Computed values

With GGA-PBEsol, we obtain for Ta2O5(010) surface (#65) (t_film = 6.5 Å) an ionization energy of 5.65 eV.

With GGA-PBE, we obtain for neutral Ge on the Ta site (10-fold site) in Ta3Ge2Si4 (#5) (27-atom host supercell) a density of states within about 0.4 eV of the Fermi energy of 0.326 states/eV per atom.

With r²SCAN, we obtain for a neutral Pb-on-Ge antisite (site 4 of 5) in PbGe7 (Pmm2) (32-atom cell) a density of states within about 0.4 eV of the Fermi energy of 0.073 states/eV per atom.

Calculations on FeSe (P4/nmm) with rev-vdW-DF2 (remark: doubtful) yield an E_f of -0.28 eV/atom. In the lab, FeSe (P4/nmm) shows a formation enthalpy of -75.3 kJ/mol, or -0.39 eV/atom (298 K).

With GGA-PBEsol, we obtain for TaNb3N4O4 (#1) an average volume per atom of 10.6 Å3/atom.

With PET-OMAD-S (machine-learned potential), we obtain for a freestanding sheet of Hf2Zr2Se4Te3S (remark: doubtful: the cell and its end members may not have kept one structure) an enthalpy of mixing from the two-dimensional end members Hf4Se4Te3S and Zr4Se4Te3S of the same structure type of -0.588 meV atom⁻¹.

Calculations on PbS (#186) with LAK (remark: doubtful: it includes the strain energy of another functional's geometry) yield an E_f of -0.73 eV/atom. In experiments on PbS (Fm-3m), the formation enthalpy is -100.4 kJ/mol (298 K).

With r²SCAN, we obtain for the (11-20) surface of TaVN2 (P-6m2) (7.1 Å film) (remark: doubtful) a total magnetic moment per atom of 0.20 μB/atom.

With GGA-PBEsol, we obtain for a neutral interstitial H atom in NbTi3Si3Ge (#6) (32-atom host supercell) a max. displacement of host atoms of 0.508 angstrom.

With r²SCAN, we obtain for the (010) surface of SiGe2N4 (P21/m) (4.5 Å film) a surface energy per unit area of 2.61 J/m2.

With r²SCAN, we obtain for TiSi(100) surface (#65) (t_film = 7.2 Å) a density of states within about 0.2 eV of the Fermi energy of 0.611 states/eV per atom.

Calculations on MgZn2CdO4 (#6) with MACE-MPA-0 (machine-learned potential) yield an E_f of -1.72 eV/atom.

With PET-OMAD-S (machine-learned potential), we obtain for ReP3(001) surface (#62) (t_film = 10.3 Å) a surface energy per unit area of 2.05 J/m2.

Calculations on Ge incorporated on the P sublattice in Al3PAs2 (#156) (+1.2% equibiaxial strain in (0001) ∥ cubic {111}, replacing 1 in every 4) with PBE0 yield a computed largest spacing between adjacent energy levels near the Fermi level of 1.653 eV and a computed E_gap (HOMO-LUMO) of 0.000 eV.

Calculations on Hf incorporated on the Zr sublattice in ZrWCO (#160) (sublattice concentration 1/7) with GGA-PBEsol yield a cell parameter a of 3.130 angstrom, a lattice constant c of 16.46 angstrom, a mean dopant-site bond length (CN = 6) of 2.197 angstrom and a relative variation of the volume per atom of -0.058 %.

Calculations on K8SeS3 (#221) with GGA-PBE yield a Voigt–Reuss–Hill shear modulus of 9.32 GPa, a polycrystalline Young's modulus (Hill) of 23.79 GPa, a highest Γ-point phonon frequency of the simulation cell of 169.6 cm⁻¹, a formation energy referenced to the Fm-3m phases of K2Se and K2S of 2.396 meV atom⁻¹, a Poisson's ratio (Voigt–Reuss–Hill average) of 0.276 and a polycrystalline P-wave velocity of 3.991 km/s.

Calculations on the (11-20) surface of GaAlN2 (P3m1) (9.4 Å film) with HSE06@PBE yield a computed direct band gap of 3.643 eV.

With GGA-PBE, we obtain for MoCoSi(001) surface (#62) (t_film = 10.4 Å) a work function φ of 4.43 eV.

Calculations on SnGe2SeTe2(11-20) surface (#156) (t_film = 8.3 Å) with HSE yield a computed band-gap energy of 0.99 eV.

Calculations on rock-salt GdN(001) surface (t_film = 14.8 Å) with GGA-PBEsol yield a nearest-neighbor distance averaged over all atoms of 2.379 angstrom, a z_max − z_min of the slab's atomic positions of 12.20 angstrom and a minimum nearest-neighbour distance of 2.332 angstrom.

With PET-MAD-S 1.6 (machine-learned potential), we obtain for a neutral interstitial H atom in Ru2B3 (#194) (40-atom supercell, Ru-rich conditions) a formation energy E_f of 1.35 eV.

With r²SCAN, we obtain for a neutral Mo-on-Se antisite (next to 3 Mo) in WMoS2Se2 (P3m1) (under -1.5% of biaxial strain in the (0001) plane, 24-atom cell, from the pure elements) (remark: doubtful: it includes the strain energy of another functional's geometry) a formation energy E_f of 4.33 eV.

With vdW-DF2, we obtain for a freestanding sheet of NbMoSe4 (#59) (2-layer stack) a computed band-gap energy of 0.00 eV.

With r²SCAN+SOC, we obtain for Sc2GaN3 (Cmc21) a computed largest spacing between adjacent energy levels near the Fermi level of 1.413 eV and a computed E_gap (HOMO-LUMO) of 1.413 eV.

With HSE06@PBE, we obtain for GaAlO3(0001) surface (#148) (t_film = 17.7 Å) a computed direct band gap of 5.603 eV. When GaAlO3 (alloy, R-3c) is measured, the band gap is 6.45 eV (film, XPS energy-loss onset).

With PBEsol+D3, we obtain for GeSi3O8 (#81) a computed largest spacing between adjacent energy levels near the Fermi level of 5.193 eV and a computed E_gap (HOMO-LUMO) of 5.193 eV.

Calculations on the (001) surface of θ-Al2O3 (C2/m) (5.5 Å film) with GGA-PBE yield a nearest-neighbor distance averaged over all atoms of 1.764 angstrom, a z_max − z_min of the slab's atomic positions of 4.281 angstrom and a minimum nearest-neighbour distance of 1.728 angstrom.

With GGA-PBE, we obtain for the (11-20) surface of Cd2SSe (R-3m) (5.9 Å film) (remark: doubtful) a density of states within about 0.2 eV of the Fermi energy of 0.391 states/eV per atom.

Calculations on W2GeSi3 (#38) with GGA-PBE yield a cell parameter a of 4.609 angstrom, a b lattice parameter of 4.613 angstrom, a lattice constant c of 7.976 angstrom, a calculated density of 10.27 g/cm3, a nearest-neighbor distance averaged over all atoms of 2.629 angstrom and a minimum nearest-neighbour distance of 2.606 angstrom.

With GGA-PBE, we obtain for Lu4SeS3 (#221) an average volume per atom of 20.3 Å3/atom.

Calculations on NbVB4 (#71) with AM05 yield a density of states within about 0.4 eV of the Fermi energy of 0.378 states/eV per atom.

With r²SCAN, we obtain for the neutral Ta vacancy in TaRu3 (#221) (32-atom host supercell) a density of states within about 0.4 eV of the Fermi energy of 1.096 states/eV per atom.